Calculated properties

We ran VASP (mBJ) on a 1-µm-thick GaP layer doped at 1 × 10¹⁵ cm⁻³ and found that its voltage at breakdown is 54.2 V and its electron ionization threshold energy is 3.45 eV.

We ran DFT-r2SCAN on the zirconium copper silicide ZrCu2Si2 (I4/mmm, no. 139) and found that its ρ is 6.40 g/cm3, its energy relative to competing phases is -24 meV/atom, its cohesive energy (E_coh) is 5.06 eV atom⁻¹ and its electronic DOS g(E_F) is 0.20 per eV per atom.

When the strontium nickel gallium oxide Sr5Ni3Ga2O14 (C2, no. 5) is calculated with a learned potential, harmonic, on a structure that the potential relaxed and DFT didn't, the wavenumber of the lowest-lying q = 0 optical phonon computed with an ML potential (negative for an unstable mode) is 60 1/cm, the highest Γ-point phonon frequency without LO-TO splitting (machine-learning potential) is 773 1/cm, the lowest vibrational wavenumber among modes that double the unit cell (machine-learned force field, negative when imaginary) is 35 1/cm and the maximum phonon frequency (machine-learning potential) is 780 1/cm.

When KHgSbSe3 (P2_1/c, no. 14) is calculated with r²SCAN+rVV10, the net magnetization is 0.0 μB per atom.

We ran Quantum ESPRESSO (PBE, charged gate) on CN|Ge1Si1|H at +0.7% strain with 25×10¹² electrons per cm² and found that its bandgap Stark shift is 43 meV.

In the lab, LiH2ClO (Cmcm) shows a volume of 11.26 Å³/atom (173 K, diffraction). We ran DFT-r2SCAN on LiCl·H2O (P2/c, no. 13) and found that its V/N is 11 Å3/atom.

We ran VASP (PBEsol) on zinc-doped GaSb with a dopant concentration of 10^16.1 cm⁻³, annealed at 400 °C after growth at 700 °C, an anion share of 0.75 and a hydrogen partial pressure of 10^−1 bar and found that its log₁₀ of the hole density in cm⁻³ is 19.36, its acceptor energy level is 0.0105 eV, its common logarithm of the solubility per cubic centimeter is 20.75 and its thermodynamic supersaturation is -1.41 eV.

When ordered K0.875Li0.125ScCl2F2 (C2, no. 5) is calculated with DFT-r2SCAN, the modulus of rigidity is 18 GPa and the modulus of elasticity is 43 GPa.

We ran DFT-r2SCAN on the silver cadmium indium sulfide AgCdInS3 (R3m, no. 160) and found that its ρ is 5.18 g/cm3, its energy relative to competing phases is 61 meV/atom and its cohesive energy (E_coh) is 3.13 eV atom⁻¹.

When Zr2Ga2SiTe (Cmcm, no. 63) is calculated with r²SCAN+rVV10, the net magnetization is 0.0 μB per atom.

We ran r²SCAN+rVV10 on Mo2O4(P2O7) (P2_1/m, no. 11) and found that its ρ is 3.68 g/cm3, its energy relative to competing phases is 13 meV/atom and its cohesive energy (E_coh) is 5.56 eV atom⁻¹.

We ran r²SCAN+rVV10 on Pb3V2O8Cl2 (P2/c, no. 13) and found that its ρ is 7.01 g/cm3, its energy relative to competing phases is 66 meV/atom and its cohesive energy (E_coh) is 4.84 eV atom⁻¹.